| compound | space group | case | observed | functional | remark | result |
|---|---|---|---|---|---|---|
| Cd2Sn2BiAs3 | C2 | - | - | SOGGA | - | cell volume per atom 29.7 Å3/atom |
| Pb6SSeTe4 | P3m1 | - | - | r2SCAN+rVV10 | - | formation energy per atom -0.55 eV atom⁻¹ |
| LiAgGa2Se4 | I-42m | - | - | DFT (PBEsol) | - | K0 49 GPa |
| Cd2BiSbO6 | R-3 | - | - | SevenNet-0 (machine-learned potential) | - | K0 126 GPa |
| KHBrI | P1 | - | - | DFT (PBEsol) | - | εs 6.6 |
| CdSe (cadmium selenide) | R3m | - | CdSe (P63mc): volume 28.05 Å³/atom (diffraction) | hybrid DFT (HSE06) | - | cell volume per atom 29.0 Å3/atom |
| YZn3Al2 | P6/mmm | - | - | BEEF-vdW | without LO-TO splitting | highest Γ-point phonon frequency 326 1/cm |
| ordered Hf0.75Zr0.25Se2 | P-3m1 | under an applied pressure of 4 GPa | - | r2SCAN+rVV10 | without LO-TO splitting | highest Γ-point phonon frequency 280 1/cm |
| KRb2F3 | I4/mmm | - | - | SevenNet-l3i5 (machine-learned potential) | doubtful: the cell is unstable against strain in DFT | elastic constant C11 -38.42 GPa; elastic constant C12 91.57 GPa; elastic constant C13 20.19 GPa; elastic constant C33 35.87 GPa; elastic constant C44 2.47 GPa |
| TiCrRu5Ir | Amm2 | at 8 GPa | - | DFT (PBEsol) | - | average DOS within approximately ±0.2 eV of the Fermi level 0.995 states/eV per atom |
| B2 ScZn | - | - | volume 18.80 Å³/atom (diffraction) | HISS | - | cell volume per atom 18.8 Å3/atom |
| CuIn2SbSe2 | I-4m2 | - | - | hybrid DFT (HSE06) | - | calculated E_gap 0.25 eV |